Simulation summary

## hexagonal InAs (P6_3/mmc)
r2SCAN results
density of electronic states g(E) within roughly 0.2 eV on either side of the Fermi level: 0.352 states/eV per atom
mean carrier speed at the Fermi energy: 7.239 10⁵ m/s

## Fe4Pt3Pd2 (C2/m)
PBEsol+DMFT results
calculated band gap: 0.00 eV

## CrTiSiC3 (P3m1)
MS-PBEl results
density of electronic states g(E) within roughly 0.2 eV on either side of the Fermi level: 0.193 states/eV per atom
electron spin polarization in an energy window around E_F: 79.62 %
largest local spin magnetic moment μ_spin: 2.038 μB

## tetragonal Zr2GeAsTe2 (P-4m2)
r²SCAN+D3(BJ) results
enthalpy of formation: -0.97 eV atom⁻¹

## chalcopyrite MgSiAs2 (I-42d), ε_biax = -3% in the (100) plane
r²SCAN0 results
strong-absorption onset (α = 10 μm⁻¹): 3.693 eV
reflectance (589 nm): 24.12 %
589 nm refractive index: 2.930
imaginary refractive index (589 nm): 0.000
193 nm refractive index: 2.527
imaginary refractive index (193 nm): 2.747

## cubic Pt7Pd (Fm-3m), ε_biax = +0.75% in the (001) plane
PET-MAD-S 1.6 (machine-learned potential) results
strain-induced change in total energy: 0.497 meV/atom
average of the two in-plane principal stresses (tension taken as positive): 0.678 GPa

## zinc-blende CdTe (F-43m)
Stillinger-Weber (force field) results
V/N: 34.4 Å^3/atom
experimental value: volume 34.01 Å³/atom (diffraction)

## tetragonal Pb2CdS3 (I4/mmm)
HSE06 results
remark: doubtful: it includes the strain energy of another functional's geometry
enthalpy of formation: -0.58 eV atom⁻¹